We ran DFT-PBEsol on Fe1 Mn1 O8 Ti4 in F-43m (biaxially strained by +1% in the (001) plane) and found that its magnetization M is 0.47 μB/atom.
We ran AM05 on cubic perovskite BaRuO3 (+2.25% [110]/[001] shear strain) and found that its magnetization M is 0.22 μB/atom. When unstrained BaRuO3 (3C cubic perovskite, Pm-3m) is measured, the saturation moment per atom is 0.16 μB.
When O7 P2 V1 in P21/c (biaxially strained by -1.6% in the (001) plane) is calculated with DFT-PBEsol, the magnetization M is 0.10 μB/atom.
We ran PBE+D3(BJ) on Cl1 Dy1 Li1 P1 in R3m and found that its magnetization M is 1.25 μB/atom.